In experiments on KCl (Fm-3m), the band gap is 8.5 eV. rock-salt KCl was studied in LAK, where its calculated energy band gap equals 5.83 eV.
gamma-TiCu [#129] ((110) biaxial strain, ε = -3.6%) was studied in PBE, where its calculated energy band gap equals 0.00 eV.
Experimentally, AlAs (F-43m) has a band gap of 2.2 eV (298 K). zinc-blende AlAs [F-43m] was studied in HSE06@PBE, where its calculated energy band gap equals 2.10 eV.
Experiment gives In0.5Ga0.5N (alloy, wurtzite, P63mc) a band gap of 1.75 eV (film, 295 K, optical absorption). Within HSE06@PBE, InGaN2 [P3m1] (+1.2% biaxial strain in the (0001) plane) is found to have a calculated energy band gap of 1.34 eV.
In the lab, CuGaTe2 (I-42d) shows a band gap of 1.23 eV (chalcopyrite). Within LDA, chalcopyrite CuGaTe$_2$ is found to have a calculated energy band gap of 0.42 eV.
In experiments on TlInSe2 (I4/mcm), the band gap is 1.21 eV (single crystal, indirect). tetragonal TlInSe$_2$ [#140] was studied in HSE06, where its calculated energy band gap equals 1.24 eV.
cubic ordered ZnS$_{0.75}$Se$_{0.25}$ [#215] was studied in PBEsol, where its calculated energy band gap equals 1.79 eV.
cubic VZn$_3$ [#221] (at 8 gigapascals) was studied in LDA, where its calculated energy band gap equals 0.00 eV.
AuCu2In [P3m1] (on the lattice of AuAg2In) was studied in PBEsol, where its calculated energy band gap equals 0.00 eV.
In the lab, MgF2 (P42/mnm) shows a band gap of 12.2 eV. rutile MgF$_2$ [#136] was studied in LDA, where its calculated energy band gap equals 7.06 eV.
antifluorite Na$_2$Te was studied in PBE0@PBE, where its calculated energy band gap equals 3.49 eV.
cubic YB$_6$ [#221] was studied in LAK, where its calculated energy band gap equals 0.00 eV.
Within B3LYP, InBN2 [P-4m2] (-1% biaxial strain in the (001) plane) is found to have a calculated energy band gap of 2.44 eV.
rock-salt TaC (+1% (001) biaxial strain, out-of-plane dimension fixed) was studied in PBEsol, where its calculated energy band gap equals 0.00 eV.
tetragonal GaBP$_2$ [#115] was studied in GW (G0W0 from PBE), where its calculated energy band gap equals 1.10 eV.
Experimentally, unstrained PtAl2 (Fm-3m) has a band gap of 0 eV (a metal, no gap). CaF2-type PtAl$_2$ ((110) biaxial strain, ε = +0.8%) was studied in PBEsol, where its calculated energy band gap equals 0.00 eV.
Within PBE0, trigonal In$_2$AlAs$_3$ [#156] (fixed In$_2$AlSb$_3$ cell) (remark: doubtful: the run may have ended in a false, metastable or unconverged electronic or spin state) is found to have a calculated energy band gap of 0.55 eV.
cubic NbCoSn [#216] was studied in SCAN, where its calculated energy band gap equals 1.20 eV.
As measured, unstrained Al4C3 (R-3m) has a band gap of 2.0 eV (approximate value). Within r²SCAN+D4, rhombohedral Al$_4$C$_3$ ((0001) biaxial strain, ε = +0.5%) is found to have a calculated energy band gap of 1.69 eV.
Within r²SCAN, tetragonal SrRu$_2$P$_2$ [#139] is found to have a calculated energy band gap of 0.00 eV.
As measured, unstrained Cu2O (Pn-3m) has a band gap of 2.17 eV (0 K, direct). Within PBE+D3(BJ), cuprite (Cu$_2$O) (uniaxial strain ∥ [001]: +1.5%) is found to have a calculated energy band gap of 0.41 eV.
Experimentally, In0.5Al0.5N (alloy, wurtzite, P63mc) has an optical gap of 2.56 eV (film, sputtered on sapphire, degenerate n-type 10^20-10^21 cm-3, Burstein-Moss shifted). trigonal ordered In$_{0.5}$Al$_{0.5}$N [#156] (+1.6% (0001) biaxial strain, out-of-plane dimension fixed) was studied in GW (G0W0 from PBE), where its calculated energy band gap equals 1.80 eV.
When unstrained GaP (cubic, F-43m) is measured, the band gap is 2.26 eV (300 K). zinc-blende GaP [F-43m] (+1.5% biaxial strain in the (001) plane, other dimensions held) was studied in PBE, where its calculated energy band gap equals 1.50 eV.
Within LDA, cubic Ca$_3$PCl$_3$ ((001) biaxial strain, ε = -1.5%) is found to have a calculated energy band gap of 1.49 eV.